According to DD-r²SCANH, ZrSnS4 [P3m1, #156] (1 + 1 superlattice) has a calculated band gap of 2.00 eV.
At the B3PW91 level, Au2InGaSe2Te2 [C2] shows a calculated band gap of 0.86 eV.
At the DFT (r2SCAN) level, BaAgZn2 [R3m, #160] shows a calculated band gap of 0.00 eV.
According to hybrid DFT (HSE06), BeZnTe2 [P3m1, #156] has a calculated band gap of 2.56 eV.
At the DFT-PBEsol level, stannite-type Cu2ZnGeS4 (-1.5% biaxial strain in the (001) plane, other dimensions held) shows a calculated band gap of 0.53 eV. Experiment gives unstrained Cu2ZnGeS4 (stannite, I-42m) a band gap of 2.25 eV (300 K, direct).
At the TASK level, B2 BaTe (at 1.5 GPa) shows a calculated band gap of 1.88 eV.
According to DFT (r2SCAN), Zr2N2Se [P6_3/mmc, #194] (at 8 GPa) has a calculated band gap of 0.67 eV.
According to DFT (r2SCAN), InGaSb2 [Pmm2, #25] has a calculated band gap of 0.00 eV. Measurements on Ga0.5In0.5Sb (alloy, F-43m) find a band gap of 0.34 eV.
According to hybrid DFT (HSE06), LiIO3 [P63] has a calculated band gap of 5.25 eV. In the lab, LiIO3 (P63) shows a band gap of 4.43 eV (experimental indirect gap at room temperature).
According to PBEsol+SOC, Mo2O2IBr3 [P1, #1] has a calculated band gap of 0.00 eV.
According to GW (G0W0@r²SCAN), Ba2CuAgCd2S5 [Cm, #8] (+2.25% biaxial strain in the (001) plane) has a calculated band gap of 1.76 eV.
At the hybrid DFT (HSE06) level, LaPdAs [I4_1md, #109] shows a calculated band gap of 0.00 eV.
According to hybrid DFT (HSE06), MgCd2Nd [Fm-3m, #225] has a calculated band gap of 0.00 eV.
According to GW (G0W0@PBEsol), Rb2PdF2Cl2 [Pmm2, #25] has a calculated band gap of 4.16 eV.
According to WC, CaLaPdGa [F-43m, #216] has a calculated band gap of 0.00 eV.
At the HISS+SOC level, InSb (+3.6% uniaxial strain along [110], other dimensions held) shows a calculated band gap of 0.20 eV. In experiments on unstrained InSb (zincblende, F-43m), the band gap is 0.17 eV (300 K).